orthorhombic Rb₂PtICl₃ (Amm2)
functional: r²SCAN+rVV10
theoretical E_gap: 1.66 eV

Na2InBr3 (Immm)
functional: HSE06
theoretical E_gap: 2.96 eV

rhombohedral LuHfW₃Re (R3m)
functional: r²SCAN
theoretical E_gap: 0.00 eV

trigonal CsCaAuHg₃ (P3m1)
functional: r²SCAN
theoretical E_gap: 0.00 eV

KHgSb (P-6m2)
functional: r²SCAN+rVV10
theoretical E_gap: 0.00 eV
measured: KHgSb (P63/mmc): band gap 0.2 eV (roughly, an indirect gap, at 10 K, by angle-resolved photoemission, on a single crystal)

2H-MoSe₂
functional: rev-vdW-DF2
theoretical E_gap: 0.81 eV
measured: band gap 1.1 eV (indirect)

tetragonal LiPd₄InSi (P4/mmm)
functional: r²SCAN
theoretical E_gap: 0.00 eV

monoclinic RbSbB₂O₆ (Cc)
functional: G0W0 with spin-orbit coupling
theoretical E_gap: 6.02 eV

rhombohedral KNa₂Ag₃P₂ (R3̄m)
functional: HSE06
theoretical E_gap: 1.14 eV

orthorhombic Ag₂HgSI₂ (Cmc2₁)
functional: HSE06
theoretical E_gap: 2.42 eV

Hg6(PF6)Te4F3 (R3)
functional: DD-r²SCANH with spin-orbit coupling
theoretical E_gap: 4.73 eV

rhombohedral ordered GeTe₀.₇₅S₀.₂₅ (R3m)
functional: HSE06
theoretical E_gap: 0.46 eV